Mg$_{10}$VO$_{12}$ in C2 by r²SCAN+U -> density 3.67 g/cc, decomposition energy (negative if stable) 40 meV atom⁻¹
MgTh$_{2}$N$_{3}$ in Immm by r2SCAN meta-GGA -> density 9.68 g/cc, decomposition energy (negative if stable) 41 meV atom⁻¹, E$_{coh}$ 6.18 eV per atom, D(E$_{F}$) 0.22 per eV per atom
Ce$_{2}$SbO$_{2}$ in P-3m1 by r2SCAN meta-GGA -> atomic volume 21.0 Å³/atom; vs expt.: Ce2SbO2 (I4/mmm): volume 22.05 Å³/atom (diffraction)
Ti$_{4}$C$_{3}$N in R-3m by DFT-LDA -> atomic volume 9.5 Å³/atom
Tm2HfSb6 in P-62m by DFT (PBEsol) -> ΔE$_{f}$ -0.49 eV per atom
KNaPbPt2Ir4B7N7Te12 in P3 by r²SCAN+rVV10 -> magnetic moment 0.00 μ_B/atom
Ca$_{3}$MgS$_{4}$ in Pm-3m by r²SCAN+rVV10 -> ΔE$_{f}$ -2.24 eV per atom
FeIr$_{2}$Be (110) in Fm-3m by r2SCAN meta-GGA -> workfunction 5.01 eV